TlRb2PO4 (space group #44) | HSE06 | computed minimum direct band gap: 5.174 eV
ZnBeO2 (space group #122) | DD-RSH-CAM | computed minimum direct band gap: 6.247 eV
CaF2 (space group Fm-3m), -0.75% uniaxial strain along [110] | CAM-B3LYP | computed minimum direct band gap: 12.90 eV [lab value: unstrained CaF2 (Fm-3m): smallest direct gap 12.1 eV (far-UV reflectance)]
AlYN2 (space group #156), ε_[1-100] = +3%, uniaxial | MS2 | computed minimum direct band gap: 2.444 eV
FrCs4HBr4 (space group I4/m), -1.5% uniaxial strain along [100] | DD-r²SCANH+SOC | computed minimum direct band gap: 5.902 eV
β-cristobalite SiO2 (space group #122), ε_[110] = +1%, uniaxial | HSE06 | computed minimum direct band gap: 7.642 eV [lab value: unstrained SiO2 (P42/mnm): optical gap 8.75 eV (single crystal, 290 K, optical absorption threshold)]
ordered In1.5Al0.5Se3 (space group #146), with the lattice vectors of In3AlS6 | HSE06 | computed minimum direct band gap: 1.946 eV
TlLiS (space group #156) | SCAN+rVV10 | computed minimum direct band gap: 2.212 eV